DFT results

PtPd6Au (space group P4/mmm) by DFT-HSE06 → calculated band gap 0.00 eV
Sc2HfZr2Co2 (space group P1), +2% uniaxial strain along [100] by DFT-HSE06 → calculated band gap 0.00 eV
Ba4Ni (space group Pm-3m) by DFT-r2SCAN → calculated band gap 0.00 eV
AgCdCsS2 (space group I-4m2) by evGW0@r2SCAN → calculated band gap 2.33 eV; vs expt.: AgCdCsS2 (alloy, I4/mmm): band gap = 2.42 eV (diffuse reflectance)
AgCa2Ni4Sb3 (space group P-4m2) by HISS+SOC → calculated band gap 0.00 eV
orthorhombic perovskite MgO3Ti by DFT-r2SCAN → calculated band gap 2.88 eV; vs expt.: MgO3Ti (R-3): band gap = 3.7 eV (298 K)
Rb3Te4V (space group I-43m), at the lattice parameters of K3VTe4 by GW (G0W0 from r2SCAN) → calculated band gap 2.09 eV
BrF6Rb (space group R-3m) by DFT (LDA) → calculated band gap 3.65 eV
O6Te2Zr (space group P-3m1) by GW (G0W0 from r2SCAN) → calculated band gap 5.27 eV
Fe7Ni (space group Cmmm), +1.2% biaxial strain in the (001) plane by DFT-PBEsol → calculated band gap 0.00 eV
Sr3Ta2TiO9 (space group P-3m1) by mBEEF → calculated band gap 0.00 eV
CuS (space group P63mc) by DFT-HSE06 → calculated band gap 0.00 eV
Ag6O7Si2 (space group P2/c), +3% axial strain in the [010] direction by r2SCAN0 → calculated band gap 2.43 eV
Fe10Si (space group C2/m), no spin by DFT (LDA) → calculated band gap 0.00 eV
C5FeO5 (space group C2/c), at 0.5 GPa by DD-PBE0 → calculated band gap 6.72 eV
MoNb3Ru2 (space group P4/mmm), +1.5% axial strain in the [001] direction by DFT-PBEsol → calculated band gap 0.00 eV